First-principles data

15R-SiC, +1.5% (0001) biaxial strain, out-of-plane dimension fixed
functional: BLYP
calculated bandgap energy: 2.2 eV
observed: unstrained SiC (15R, R3m): band gap 3.05 eV (indirect, exciton gap)

In4TeSeS2 (P3m1), +3% biaxial strain in the (0001) plane, other dimensions held
functional: HSE03
remark: doubtful: the step to a band edge, which was taken from another method's bands, may not hold here
calculated bandgap energy: 0.4 eV

WMoS$_4$ (#187), +3% (0001) biaxial strain
functional: PBE0
calculated bandgap energy: 1.5 eV
observed: unstrained WMoS4 (alloy, P63/mmc): band gap 1.4 eV (photoluminescence at ambient conditions)

W3MoO12 (Pmm2), +1.5% uniaxial strain along [010]
functional: GGA-PBEsol
calculated bandgap energy: 0.3 eV

RuCoNi$_2$Al$_4$ (#47)
functional: GGA-PBEsol
calculated bandgap energy: 0.0 eV

AlBN$_2$ (#156), -3% [11-20] uniaxial strain
functional: r²SCAN
calculated bandgap energy: 4.5 eV

VReS2Se2, 2D slab, keeping the MoReS2Se2 lattice
functional: WC
calculated bandgap energy: 1.1 eV

Al$_2$PAs (#8)
functional: PW91
calculated bandgap energy: 1.5 eV

MoN (#216)
functional: LDA
calculated bandgap energy: 0.0 eV
observed: MoN (hexagonal, ordered, P63mc): band gap 0 eV (a metal, no gap)

Ruddlesden–Popper Sr$_3$Co$_2$O$_5$Cl$_2$, +1.5% axial strain along [110] at fixed cross-section
functional: PBE+D3(BJ)
calculated bandgap energy: 0.0 eV

In$_2$PAs (#122), +1.5% [001] uniaxial strain
functional: HSE
calculated bandgap energy: 0.6 eV

GaScN$_2$ (#156)
functional: HSE
calculated bandgap energy: 3.3 eV

Al$_2$InGaO$_6$ (#146), at 6 gigapascals
functional: GW (G0W0@PBE)
calculated bandgap energy: 5.4 eV

Cs4CdNi3F12 (R-3m)
functional: r²SCAN
calculated bandgap energy: 3.0 eV

ScBN$_2$ (#160), using the AlBN$_2$ cell parameters
functional: GGA-PBE
calculated bandgap energy: 2.6 eV

CdSnS$_2$ (#123)
functional: LAK
calculated bandgap energy: 0.0 eV

YCuTe$_2$ (#156)
functional: GLLB-SC
calculated bandgap energy: 1.2 eV
observed: YCuTe2 (low-temperature trigonal, P-3m1): band gap 0.6 eV (ceramic)

BiSb$_3$SeTe$_5$ (#8)
functional: HSE06@PBE
remark: doubtful: the gap is so narrow that the bands may be crossed or inverted
calculated bandgap energy: 0.0 eV

HfZrSeS$_3$O$_2$, two-dimensional crystal, biaxially strained in plane by +2%
functional: GGA-PBEsol
calculated bandgap energy: 1.2 eV

GaAl$_2$As$_2$P (#8), +2.4% [100] uniaxial strain
functional: HSE06@PBE
calculated bandgap energy: 2.0 eV

In$_4$S$_5$Se (#5), at 2 gigapascals
functional: HSE06@PBE
remark: doubtful: the step to a band edge, which was taken from another method's bands, may not hold here
calculated bandgap energy: 1.0 eV

FeB-type TiSi (Pnma), at 5 GPa
functional: optB88-vdW
calculated bandgap energy: 0.0 eV
observed: TiSi (Pnma) at ambient pressure: band gap 0 eV (metallic, no gap)

CsO$_3$Cl (#31), +4.5% (100) biaxial strain
functional: LDA
calculated bandgap energy: 4.7 eV

B2 YRh (#221), at 2 gigapascals
functional: PW91
calculated bandgap energy: 0.0 eV